{"compound": "ZrSn3Se8", "space_group": "P-3m1", "system": "two-dimensional (2D) nanosheet, 2 layers", "method": "optB88-vdW", "calculated band gap [eV]": 0.25}
{"compound": "alpha-cristobalite SiO2", "space_group": "P41212", "system": "(100) surface, 7.6 Å film", "method": "HSE06 hybrid DFT", "calculated band gap [eV]": 7.38, "lab value": "bulk SiO2 (amorphous, fused silica): band gap 9.0 eV (298 K)"}
{"compound": "wurtzite InN", "space_group": "P63mc", "system": "(10-10) surface, 12.2 Å film", "method": "HSE06 hybrid DFT", "calculated band gap [eV]": 0.93, "lab value": "bulk InN (wurtzite, P63mc): band gap 0.69 eV (298 K)"}
{"compound": "4H-SnS2", "space_group": "P6_3mc", "system": "two-dimensional (2D) nanosheet, 3 layers", "method": "PBE+D3(BJ)", "calculated band gap [eV]": 1.33, "lab value": "bulk SnS2 (4-layer polytype, P63mc): band gap 2.22 eV (optical absorption)"}